DFT results

When Ti2InC [P63/mmc] is calculated with r2SCAN+D4, the volume per atom is 15 Å^3/atom. When gold(I) iodide [P4₂/ncm] is calculated with optB88-vdW, the lattice constant a is 4.349 angstrom and the unit cell dimension c is 13.989 angstrom. Experimentally, it has a = 4.35 Å (AuI type, tetragonal). We ran optB88-vdW on lithium fluoride [Fm3̄m] and found that its TO phonon frequency at Γ is 302 cm^-1. When it is measured, the zone-centre TO phonon is 306 cm⁻¹ (NaCl type, infrared absorption). We ran vdW-DF3-opt2 on niobium pentafluoride [C2/m] and found that its lattice constant a is 9.523 angstrom, its lattice parameter b is 14.376 angstrom, its unit cell dimension c is 5.004 angstrom and its β angle is 97.72 °. Experiment gives it a = 9.627, b = 14.456, c = 5.128 Å (293 K, powder XRD, on the paper's own axes). We ran OFR2 on B2 nickel monoaluminide and found that its ΔHf is -0.7 eV per atom. As measured, it has a formation enthalpy of -118 kJ/mol. When 1T-titanium disulfide [P3̄m1] is calculated with revTPSS, the lattice constant a is 3.391 angstrom and the unit cell dimension c is 5.947 angstrom. In experiments on it, a = 3.4, c = 5.69 Å (CdI2 type). When C14 Mn₂Hf is calculated with rev-vdW-DF2, the spin moment of hafnium is 0.08 μ_B and the spin moment of manganese is 0.93 μ_B. When half-Heusler LuPtBi [F-43m] is calculated with PBE0, the lattice constant a is 6.619 angstrom. In experiments on it, a = 6.58 Å (half-Heusler (MgAgAs type), single crystal, X-ray diffraction). We ran vdW-DF-cx on CrLiGe₂O₆ [P2₁/c] and found that its isotropic shear modulus is 57.3 GPa, its orientation-averaged Young's modulus is 146 GPa, its Poisson's ratio of a randomly oriented polycrystal is 0.277, its elastic modulus C11 is 191 GPa, its elastic modulus C12 is 86.8 GPa and its elastic modulus C13 is 73.9 GPa. When CdI2-type cobalt bromide is calculated with rev-vdW-DF2, the volume per atom is 24 Å^3/atom. When strontiofluorite (strontium fluoride) is calculated with rev-vdW-DF2, the ΔHf is -4.1 eV per atom. In experiments on it, the formation enthalpy is -1216.3 kJ/mol, or -4.202 eV/atom (298 K). When tantalum trichloride [C2/m] is calculated with r2SCAN+D4, the volume per atom is 24 Å^3/atom. Experimentally, TaCl3 (Fd-3m) has a volume of 41.17 Å³/atom (diffraction). When fluorite cadmium fluoride [Fm3̄m] is calculated with LDA, the bulk elastic modulus is 127 GPa. As measured, it has a bulk modulus of 100.56 GPa (fluorite, 295 K, isothermal, ultrasonic pulse). When CuCrO2 [R-3m] is calculated with PBE+U, the maximum Gamma-point phonon wavenumber with the LO-TO correction is 710 cm^-1. We ran r²SCAN on Th₃Si₂ [P4/mbm] and found that its lattice constant a is 7.856 angstrom and its unit cell dimension c is 4.167 angstrom. As measured, Th3Si2 (P4/mbm) has a = 7.835, c = 4.154 Å (tetragonal). When iron orthotitanate [Imma] is calculated with HSE06+D3 (remark: D3 may have made this false), the spin moment of iron is 3.43 μ_B. Experiment gives Fe2TiO4 (phase not stated) an ordered moment of 4.2 μB (for Fe, 4.2 K).